- La3ZnCd2 (P4/mmm): GGA-PBEsol N(E) within ~0.2 eV of EF 1.030 states/eV per atom, GH 22.01 GPa, Young's modulus E in the Hill approximation 57.70 GPa, elastic modulus C11 64.40 GPa, elastic modulus C12 44.91 GPa, elastic modulus C13 43.67 GPa
- LiNbO3-type MgTiO3 (R3c), -1.5% uniaxial strain along [0001]: r²SCAN atomic volume 10.1 A^3/atom; vs experiment: unstrained MgTiO3 (R-3): volume 10.26 Å³/atom (diffraction)
- 2H-AlP: PET-MAD-S 1.6 (machine-learned potential) average κL at room temperature 113.8 W/(m K), lattice thermal conductivity perpendicular to the c axis at room temperature 115.8 W/(m K), lattice thermal conductivity in the c direction at room temperature 110.0 W/(m K), κl,avg (300 K, no isotope scattering) 113.8 W/(m K); vs experiment: AlP (sphalerite, F-43m): thermal conductivity 92 W/(m K) (300 K); AlP (zincblende, F-43m): thermal conductivity 90 W/(m K) (298 K), thermal conductivity 0.9 W/(cm K)
- SrZn2TeO6 (R-3): GGA-PBEsol atomic volume 13.7 A^3/atom
- SZn (R3m, No. 160), lattice parameters set to ZnSe values: r²SCAN lowest zone-centre optic mode frequency (negative when imaginary) 59.31 cm^-1, average electronic part of the relative permittivity 5.486, direction-averaged n(0) 2.342, birefringence Δn (ne − no) 0.010; vs experiment: unstrained SZn (phase not stated): electronic permittivity 5.2, refractive index 2.3 (visible spectrum); unstrained SZn (wurtzite, P63mc): size of the birefringence 0.004 (single crystal, at 1400 nm)
- LaScSe2 (R-3m): r²SCAN N(E) within ~0.2 eV of EF 0.581 states/eV per atom, Fermi-surface average of vF 5.495 10⁵ m/s, directionally averaged bare plasma frequency 4.944 eV, in-plane Drude plasma frequency 4.753 eV, unscreened plasma frequency along c 5.305 eV, direction-averaged resistivity scaling figure of merit (ρ0λ) 13.95 10⁻¹⁶ Ω m²
- SnAs (P63/mmc): GGA-PBEsol N(E) within ~0.2 eV of EF 0.277 states/eV per atom, directionally averaged bare plasma frequency 5.778 eV, in-plane Drude plasma frequency 5.157 eV, unscreened plasma frequency along c 6.853 eV, direction-averaged resistivity scaling figure of merit (ρ0λ) 16.62 10⁻¹⁶ Ω m², resistivity–mean free path product in the basal plane 20.06 10⁻¹⁶ Ω m²
- γ′-AlNi3 (Pm-3m, No. 221), biaxial ε∥ = +0.8%, (001) plane: EAM (force field) (remark: without LO-TO splitting) highest optical phonon frequency at Γ 375 cm^-1
- NbNi2Zn (P4/mmm): OFR2 formation energy per atom -0.23 eV atom⁻¹
- In4S2Te3Se (P1): HSE distance from Te to its farthest first-shell neighbor 2.848 Å
- GaNb (Cmcm, No. 63), (010)-plane biaxial strain: -1.5%, cell clamped out of plane: TM (remark: doubtful: the cell isn't fully relaxed) N(E) within ~0.2 eV of EF 0.259 states/eV per atom, Fermi-surface average of vF 4.728 10⁵ m/s, E_strained − E_unstrained 11.41 meV/atom, average in-plane stress (σxx + σyy)/2 (tensile > 0) -7.336 GPa
- CsMgBeF5 (P1): HSE density ρ 2.822 g/cm^3, average nearest-neighbor distance ⟨dNN⟩ 1.798 Å, lattice constant a 5.006 Å, lattice parameter b 5.008 Å, unit-cell parameter c 7.035 Å, mean first-shell distance at the F site 1.603 Å
- Ag2Tl (Cm, No. 8), lattice parameters set to Ag2Al values: r²SCAN calculated bandgap energy 0.00 eV
- Al3PSb2 (Imm2, No. 44), biaxial ε∥ = +1.5%, (001) plane: r²SCAN E_strained − E_unstrained 3.625 meV/atom, average in-plane stress (σxx + σyy)/2 (tensile > 0) 1.456 GPa
- AlGaIn3N5 (R3m, No. 160): DFT-LDA atomic volume 13.3 A^3/atom
- AgAlF6K (C2, No. 5): r²SCAN+SOC formation energy per atom -2.79 eV atom⁻¹
- C2Cl4S2 (P21/c, No. 14), P = 6 GPa: evGW0@PBEsol calculated smallest direct gap 4.675 eV
- Al2B2SbAs3 (Cm): HISS (remark: doubtful) calculated bandgap energy 0.41 eV
- Cd2KMg2P3 (R-3m, No. 166): r²SCAN formation energy per atom -0.57 eV atom⁻¹
- Pd3Ti (I4/mmm, No. 139): PET-OMAD-S (machine-learned potential) formation energy per atom -0.65 eV atom⁻¹; vs experiment: Pd3Ti (P63/mmc): formation enthalpy -260 kJ/mol (powder, direct synthesis calorimetry)
- Nb2O6Pb (C2/m, No. 12): GGA-PBEsol ⟨dNN⟩ (Nb site, 5-fold coordination) 1.973 Å
- wolframite-type MgWO4 (P2/c), +1.6% biaxial strain in the (001) plane, other dimensions held: r²SCAN+rVV10 E_strained − E_unstrained 5.642 meV/atom, average in-plane stress (σxx + σyy)/2 (tensile > 0) 5.003 GPa
- CuTiW (I4mm, No. 107): optB88-vdW lowest zone-centre optic mode frequency (negative when imaginary) 156.9 cm^-1
- GeIn2S (R-3m, No. 166), lattice parameters set to In2SiS values: HSE calculated bandgap energy 0.00 eV
- TiNbPd2 (P4/mmm): r²SCAN formation energy per atom -0.39 eV atom⁻¹
- Li2SnGeSe2S2 (Cm): BEEF-vdW (remark: doubtful) hole conductivity effective mass (directional harmonic mean) 0.510 mₑ
- AlBP2 (P-4m2, No. 115): GGA-PBEsol me* 0.43 mₑ
- AlAsO8SbY (I-4m2, No. 119): AM05 me* 0.34 mₑ
- PbCd2Te3 (Cc): r²SCAN transverse acoustic velocity vT in polycrystalline form 0.850 km/s, Debye temperature from elastic constants 85.10 K
- ZnIn2SnN4 (I-4): mBJ hole conductivity effective mass (directional harmonic mean) 0.269 mₑ
- Mg4N6NbTa (Cm, No. 8): HSE me* 0.85 mₑ
- Al2Ga3InN6 (P3m1, No. 156): GGA-PBEsol formation energy per atom -0.73 eV atom⁻¹